Simulation summary

HgAl2Te4 in I-4 by r2SCAN+rVV10 => D_calc 5.65 g/cc, energy relative to competing phases -33 meV atom⁻¹, cohesion energy 3.06 eV per atom [experiment: density = 5.81 g/cm³ (defect chalcopyrite, structure assignment marked uncertain)]
yttrium calcium oxyborate (Ca4YO(BO3)3) in Cm by HSE => calculated E_g^dir 6.25 eV
As1 Gd3 Rb2 S4 in P6_3/mmc by GGA-PBE => volume per atom 28 Å3/atom
manganese(III) chloride (MnCl3) in C2/c by r2SCAN+U => formation energy -1.2 eV per atom
sodium ferrite (NaFeO2) in P4_12_12 by r2SCAN+U => maximum local magnetic moment 3.70 Bohr magnetons, μ_0M 0.00 T, energy by which FM order is favored over the best competing order -289 meV per magnetic atom [experiment: NaFeO2 (R-3m): saturation moment per atom = 1.25 μB (in a saturating field, pulsed-field magnetization to 25 T); NaFeO2 (β, Pna21): ordered moment = 4.2 μB (for Fe, 290 K)]
As1 B1 Cs3 P1 in Cc by HSE => formation energy -0.4 eV per atom
In1 Na1 S2 in I4_1/amd by GGA-PBE => D_calc 3.86 g/cc, energy relative to competing phases 58 meV atom⁻¹, cohesion energy 3.20 eV per atom
Cu4 Na1 Te3 in R3m by r²SCAN => D_calc 6.21 g/cc, energy relative to competing phases 47 meV atom⁻¹, cohesion energy 3.17 eV per atom, density of states at the Fermi level 0.41 per eV per atom
OsSb2Te in P-1 by r2SCAN+rVV10 => magnetization M 0.0 μB per atom
Cl1 I1 K2 in P4/mmm by r²SCAN => D_calc 3.01 g/cc, energy relative to competing phases 94 meV atom⁻¹, cohesion energy 2.94 eV per atom
B1 Co1 H1 O3 in Cc by r²SCAN => D_calc 3.77 g/cc, cohesion energy 5.33 eV per atom
In1 Pd1 Y1 in P-62m by r²SCAN => bulk modulus 95 GPa
rocksalt silver bromide by r2SCAN+rVV10 => volume per atom 24 Å3/atom [experiment: volume = 24.04 Å³/atom (diffraction)]
NaOH in R-3 by GGA-PBE => D_calc 1.55 g/cc, energy relative to competing phases 42 meV atom⁻¹, cohesion energy 3.44 eV per atom [experiment: NaOH (Cmcm): density = 2.03 g/cm³, cohesive energy = 999.75 kJ/mol (enthalpy of atomisation at 298 K)]
K2NiRhO6 in C2/c by r2SCAN+U => magnetization M 0.0 μB per atom
Bi1 Br5 Nb1 Se2 in F222 by r2SCAN+D4 => D_calc 4.92 g/cc, energy relative to competing phases 26 meV atom⁻¹
Be2 Co3 Si1 in P-3m1 by r²SCAN => volume per atom 9 Å3/atom
Ru3 Sc1 Sn2 in P-3m1 by r²SCAN => magnetization M 0.0 μB per atom
Rb2MnI4 in P21/m by r2SCAN+U => calculated E_g^dir 3.82 eV
Co1 F4 Li1 in P2_1/c by r2SCAN+rVV10 => formation energy -2.6 eV per atom
Ce1 In5 Ir1 in P4/mmm by r²SCAN => magnetization M 0.0 μB per atom
Cs2Cu3Se3 in P4/nmm by r²SCAN => magnetization M 0.0 μB per atom
Fe1 I1 K2 O6 in R-3m by r²SCAN => D_calc 4.45 g/cc, cohesion energy 3.69 eV per atom
Li4GeS4 in I-4 by r²SCAN => volume per atom 20 Å3/atom [experiment: Li4GeS4 (Pnma): volume = 18.59 Å³/atom (diffraction)]